Calculated properties

SiSn (P3m1), -1% biaxial strain in the (0001) plane | DFT (r2SCAN) | calculated band gap E$_{g}$ 0.49 eV
KLaSnNbO6 (F-43m), at 2.5 GPa | DFT-PBE | calculated band gap E$_{g}$ 0.00 eV
Fe5Pd (P-3m1), on the lattice of Fe5Ni | DFT-PBEsol | calculated band gap E$_{g}$ 0.00 eV
rhombohedral TaLaBa$_{2}$O$_{6}$ (R-3, No. 148) | GW (G0W0 from PBE) | calculated band gap E$_{g}$ 5.05 eV
orthorhombic NbVTa$_{2}$O$_{10}$ (Amm2, No. 38), at p = 5 GPa | AM05 | calculated band gap E$_{g}$ 1.97 eV
monoclinic W$_{3}$Ti (C2/m, No. 12) | SCAN | calculated band gap E$_{g}$ 0.00 eV
BaSrTi2O6 (P4mm) | HSE03 | calculated band gap E$_{g}$ 3.03 eV [measured: BaSrTi2O6 (alloy, Pm-3m): band gap 3.46 eV (film, optical absorption edge)]
trigonal Ge$_{6}$Si$_{5}$C (P3m1, No. 156) | DFT (r2SCAN) | calculated band gap E$_{g}$ 0.00 eV
monoclinic PbCs$_{2}$Se$_{3}$ (C2/m, No. 12) | PBE0 | calculated band gap E$_{g}$ 2.54 eV
cubic Ru$_{2}$CsO$_{6}$ (Fd-3m, No. 227) | WC | calculated band gap E$_{g}$ 0.00 eV
B1 AlP | PBE+D3(BJ) | calculated band gap E$_{g}$ 0.00 eV [measured: AlP (F-43m): band gap 2.45 eV (300 K, indirect)]
HfZr3O8 (Pmm2), -1.6% uniaxial strain along [010] | RPBE | calculated band gap E$_{g}$ 4.12 eV
hexagonal Cu$_{2}$Y$_{3}$ (P6$_{3}$/m, No. 176), (11-20) in-plane biaxial strain of +2% | DFT-PBEsol | calculated band gap E$_{g}$ 0.00 eV
trigonal ordered AlP$_{0.5}$Sb$_{0.5}$ (P3m1, No. 156) | MS2 | calculated band gap E$_{g}$ 0.71 eV
CuAlTe2, sheet | PW91 | calculated band gap E$_{g}$ 0.94 eV
hexagonal MoTe$_{2}$, under uniaxial strain of +1% in the [11-20] direction | hybrid DFT (HSE06) | calculated band gap E$_{g}$ 1.15 eV [measured: unstrained MoTe2 (2H, P63/mmc): band gap 1.0 eV (bulk, indirect)]
FePt3 (P4/mmm), +0.75% biaxial strain in the (001) plane | DFT-PBE | calculated band gap E$_{g}$ 0.00 eV
LiAg2H6 (P321), +3% biaxial strain in the (10-10) plane | DFT (LDA) | calculated band gap E$_{g}$ 0.00 eV
cubic SnTiSr$_{2}$O$_{6}$ (Fm-3m, No. 225) | DFT-PBEsol | calculated band gap E$_{g}$ 3.20 eV
InGaAl2N4 (Cm) | DFT-PBEsol | calculated band gap E$_{g}$ 1.69 eV
cubic VKRb$_{2}$F$_{6}$ (Fm-3m, No. 225), under uniaxial strain of -2.4% in the [111] direction | DFT-PBE | calculated band gap E$_{g}$ 0.00 eV
orthorhombic Hf$_{2}$AlKS$_{5}$O (Amm2, No. 38), cell parameters taken from RbAlHf$_{2}$S$_{5}$O | HSE06@PBE | calculated band gap E$_{g}$ 2.08 eV
rhombohedral Ga$_{3}$PO$_{7}$ (R3m, No. 160) | DFT-PBEsol | calculated band gap E$_{g}$ 3.37 eV
Al2AsSb (P3m1) | GW (G0W0 from PBE) | calculated band gap E$_{g}$ 0.96 eV
orthorhombic PbCs$_{2}$O$_{3}$ (Cmcm, No. 63) | HSE06@PBE | calculated band gap E$_{g}$ 2.97 eV
SnGe3S2Se2 (Imm2), at 2 GPa | HSE03 | calculated band gap E$_{g}$ 0.41 eV
rhombohedral CuAuLi$_{4}$Sb$_{2}$ (R3m, No. 160) | optB88-vdW | calculated band gap E$_{g}$ 0.00 eV
orthorhombic GaTlPAs (Pmm2, No. 25), (001) in-plane biaxial strain of -0.75% | DFT-PBEsol | calculated band gap E$_{g}$ 0.00 eV
monoclinic ordered In$_{0.5}$Ga$_{0.5}$Se$_{0.5}$Te$_{0.5}$ (Cm, No. 8) | RPBE+D3 | calculated band gap E$_{g}$ 0.23 eV
vacancy-ordered double perovskite Cs2SnCl6 (Fm-3m) | HSEsol | calculated band gap E$_{g}$ 3.91 eV [measured: band gap 3.9 eV (vacancy-ordered double perovskite)]
SC16 GaAs (Pa-3, No. 205) | mBJ | calculated band gap E$_{g}$ 0.19 eV [measured: GaAs (sphalerite, F-43m): band gap 1.43 eV (at Γ)]
K2AgTaS4 (Fddd) | HSE06@PBE | calculated band gap E$_{g}$ 3.64 eV